hybrid DFT (HSE06) gives Ru on the Ir site in CaIrPtSi2 (space group Cmme) (1 out of 6) a substitution energy of 0.5 eV. In experiments on undoped ScNbO4 (monoclinic wolframite-type, P2/c), the band gap is 4.8 eV (powder, UV-vis diffuse reflectance). DFT (PBEsol) gives Cu on the Nb site in wolframite-type ScNbO4 (1 out of 4) a calculated widest gap near the Fermi level of 2.658 eV and a calculated gap between filled and empty levels of 0.271 eV. hybrid DFT (HSE06) predicts that a neutral C vacancy defect (site 1 of 2) in Sc2C3N6 (space group C2/m) (33 atoms per supercell, pure elements as reference) (remark: doubtful: it includes the strain energy of another functional's geometry) has a formation energy of 3.0 eV. When undoped GaSe (P-6m2) is measured, the band gap is 2.03 eV (300 K, quoted from Bube 1960). CAM-B3LYP gives Mg on the Ga site (site 1 of 2) in 2H epsilon-GaSe (1 out of 16) a calculated widest gap near the Fermi level of 1.940 eV and a calculated gap between filled and empty levels of 0.000 eV. DFT (r2SCAN) gives Sc6GeTe5 (space group C2/m) a density of states within about 0.4 eV of the Fermi level of 0.550 states/eV per atom. DFT (PBEsol) predicts that a neutral S vacancy defect in Co2AuS4 (space group I4_1/amd) (28-atom supercell) has a density of states within about 0.4 eV of the Fermi level of 0.469 states/eV per atom. PET-OMat-S (machine-learned potential) predicts that Hf2InN (space group R3m) has a volume of 17 Å³ per atom. DFT (PBEsol) gives a Ti3MoIr2(0 1 0) slab (space group Cmmm) (d_slab = 13.1 Å) a density of states within about 0.2 eV of the Fermi level of 0.789 states/eV per atom. DFT (r2SCAN) gives the (100) surface of Pd2AuIn2 (space group P4/mbm) (7.4 Å film) a surface energy of 1.2 J/m². hybrid DFT (HSE06) predicts that a CuIn2AsTe2(1 0 0) slab (space group I-4m2) (d_slab = 4.4 Å) has a calculated smallest direct gap of 1.163 eV. r²SCAN+rVV10 predicts that As substituting for O (next to 2 Ti) in BaTiO3 (space group Amm2) (1 in 24) has a calculated gap between filled and empty levels of 0.319 eV. DFT (PBEsol) predicts that a Cu2SiTe3(0 1 0) slab (space group Fdd2) (d_slab = 18.7 Å) has a mean distance to the nearest neighbour of 2.522 Å, a distance between the film's outermost nuclei of 17.08 Å and a shortest distance between two atoms of 2.483 Å. In experiments on HgSe (F-43m), the density is 8.245 g/cm³ (298 K). DFT (r2SCAN) gives wurtzite HgSe a density of 7.808 g/cm³, a mean distance to the nearest neighbour of 2.681 Å and a mean distance from Hg to its 4 nearest neighbours of 2.683 Å. DFT (r2SCAN) gives Fe9Al2Ga (space group P-3m1) a Poisson's ratio (Hill average) of 0.378, a longitudinal speed of sound in a polycrystal of 5.656 km/s, a transverse speed of sound in a polycrystal of 2.505 km/s and an elastic Debye temperature of 366.7 K. DFT (PBEsol) predicts that V12AsP3 (space group Fm-3) has a volume of 12 Å³ per atom. DFT (r2SCAN) gives a CrRh2Co(1 0 0) slab (space group I4/mmm) (d_slab = 3.7 Å) a mean distance to the nearest neighbour of 2.511 Å, a distance between the film's outermost nuclei of 2.311 Å and a shortest distance between two atoms of 2.487 Å. r²SCAN+rVV10 predicts that Mg3Ir2Ag (space group P4/mmm) has a volume of 16 Å³ per atom. DFT (PBEsol) gives a neutral C vacancy defect in Ca2NiC2 (space group P-3m1) (30 atoms per supercell, pure elements as reference) (remark: doubtful) a formation energy of 1.7 eV. hybrid DFT (HSE06) gives Hf on the Ta site in TaW2Mo (space group P4/mmm) (1 out of 8) a density of states within about 0.4 eV of the Fermi level of 0.354 states/eV per atom. DFT (r2SCAN) predicts that Cd on the Li site in LiIO3 (space group P3) (1 out of 6) has a net spin moment of the cell of 0.901 μB and a largest spin moment on one atom of 0.055 μB. DFT (PBEsol) gives Pd3Au3Cu2 (space group Immm) a bulk modulus of 185 GPa. r²SCAN+rVV10 gives a Ni5Ge(1 0 0) slab (space group C2/m) (d_slab = 7.4 Å) (remark: doubtful: it includes the strain energy of another functional's geometry) a surface energy of 2.7 J/m². HSEsol gives an Au8Al(1 0 1) slab (space group I4/mmm) (d_slab = 3.6 Å) (remark: doubtful) a density of states within about 0.2 eV of the Fermi level of 0.362 states/eV per atom. SevenNet-0 (machine-learned potential) predicts that an IrCo2Pt(11-20) slab (space group R-3m) (d_slab = 4.0 Å) has a surface energy of 2.5 J/m². DFT-LDA gives an ordered ZnS0.2Te0.8(1 0 0) slab (space group Imm2) (d_slab = 6.3 Å) (remark: doubtful: it includes the strain energy of another functional's geometry) a surface energy of 0.4 J/m². vdW-DF3-opt2 gives SrAg5Se4 (space group Immm) a density of states within about 0.4 eV of the Fermi level of 0.401 states/eV per atom. r²SCAN+SOC predicts that neutral antisite Ru on the Ga sublattice (5-fold site) in LaRuNiGa2 (space group P4/nmm) (30 atoms per supercell, pure elements as reference) has a formation energy of 1.7 eV. hybrid DFT (HSE06) gives Au substituting for Ta in C40 TaSi2 (space group P6422) (5.56% Au) a density of states within about 0.4 eV of the Fermi level of 0.245 states/eV per atom. DFT (PBEsol) gives Nb substituting for Ti (next to 1 Rh, 1 Ta and 9 Ti) in Ti8Ta2Rh (space group P-1) (1 in 24) a density of states within about 0.4 eV of the Fermi level of 1.390 states/eV per atom. DFT (r2SCAN) predicts that a GeO2(1 0 0) slab (space group Pna2_1) (d_slab = 5.2 Å) has a surface energy of 0.7 J/m². r²SCAN+D3(BJ) predicts that ordered Sb2Se0.5Te2.5 (space group R3m) has a formation energy of -0.1 eV per atom. HLE17 gives a Ti3PdAl2(1 0 0) slab (space group Cmmm) (d_slab = 3.8 Å) a work function of 4.3 eV.